DFT results

Compound; Symmetry; System; Functional; Remark; Result
hexagonal Hf4B2Te; P63/mmc, #194; -; DFT (r2SCAN); -; calculated band gap Eg 0.0 eV
PdAu2O4; Fddd; (111) surface; DFT (r2SCAN); -; surface energy γ 1.1 J/m²
rhombohedral TaNbAuC(0001) surface; R-3m, #166; -; DFT (r2SCAN); on (0001), next to Au; "DFT-r2SCAN reaction barrier for H2O dissociation starting from the free molecule and clean surface 1.00 eV; Ea(H2O* dissociation, r2SCAN) 1.31 eV; H2O dissociation TS energy (r2SCAN) 1.00 eV; r2SCAN energy of H2O fragments coadsorbed on neighboring sites 0.71 eV"
monoclinic BaCaW2O8; C2/m, #12; -; an estimate of Ce³⁺'s light (r²SCAN+U ΔSCF and a learned potential's force constants, scaled to measurement); -; est. Ce(III) 5d-to-4f transition energy in emission 3.20 eV